DFT results

According to revPBE, InCuO2 (space group P4mm) (under an applied pressure of 2 GPa) has a density of states within about 0.2 eV of the Fermi level of 0.329 states/eV per atom and a mean Fermi velocity of 5.223 10⁵ m/s.
At the PET-OMAD-S (machine-learned potential) level, ordered Sn0.5Ge0.5Si2N4 (space group Pm) (biaxial ε_∥ = +1.6%, (001) plane) shows an energy relative to the unstrained cell of 5.628 meV/atom and a mean in-plane stress, positive in tension of 4.794 GPa.
According to PET-OMat-S (machine-learned potential), Al2NP (space group P3m1) (biaxial ε_∥ = -1%, (0001) plane) has a volume of 15.0 Å³/atom.
According to WC+U, Cr2CuAgO4 (space group C2/m) has a magnetic moment of 0.75 μB/atom.
According to r²SCAN, LaYAl2O6 (space group P4/mmm) has a density of 6.027 g/cm³, a mean distance to the nearest neighbour of 2.010 Å, a lattice constant a of 3.734 Å, a lattice constant c of 7.466 Å and a mean distance from the Al site to its 6 nearest neighbours of 1.867 Å.
According to SevenNet-l3i5 (machine-learned potential), Sn8NiCo (space group C222) has a lowest optical phonon at the zone centre (negative if imaginary) of 39.54 cm⁻¹.
At the PET-MAD-S 1.6 (machine-learned potential) level, SnCsI2Br perovskite (space group P4/mmm) shows a bulk modulus of 17 GPa.
At the MACE-MPA-0 (machine-learned potential) level, Ga2AlScO6 (space group R3) shows a lowest optical phonon at the zone centre (negative if imaginary) of 161.1 cm⁻¹.
According to PBE+U, ZnSiN2 (space group P21/c) (-1% biaxial strain in the (001) plane) has a calculated band gap of 3.26 eV.
At the GGA-PBEsol level, Cu2O (space group Pn-3m) (-1.2% biaxial strain in the (001) plane) shows an electron effective mass of 0.94 m_e. In experiments on unstrained Cu2O (cuprite, Pn-3m), the electron mass is 1 m_e (single crystal, 1.2 K, magneto-absorption up to 32 T with exciton level fit).
At the GGA-PBE level, Nb2ZrPb3O9 (space group P4mm) shows a density of states within about 0.4 eV of the Fermi level of 0.293 states/eV per atom.
At the r²SCAN level, Sn2GeTe3 (space group P-3m1) (under uniaxial strain of +2% in the [0001] direction) shows a uniaxial stress, positive in tension of 0.829 GPa.
At the PBE0 level, ordered Cd0.5Zn0.5SiO3 (space group R3) shows a calculated smallest direct gap of 5.776 eV.
At the GGA-PBE level, ordered Cd0.5Mg0.5Te (space group P3m1) shows a lowest optical phonon at the zone centre (negative if imaginary) of 33.78 cm⁻¹.
At the GGA-PBEsol level, CdMnSe2 (space group C2/m) (-1% biaxial strain in the (010) plane) shows a largest spin moment on one atom of 4.119 μB, an energy relative to the unstrained cell of 1.456 meV/atom and a mean in-plane stress, positive in tension of -1.071 GPa.
At the GGA-PBE level, OsCaBa2O6 (space group Fm-3m) shows a lattice constant a of 8.439 Å, a density of 6.643 g/cm³ and a mean distance to the nearest neighbour of 2.182 Å. In experiments on it, a = 8.319 Å (double perovskite).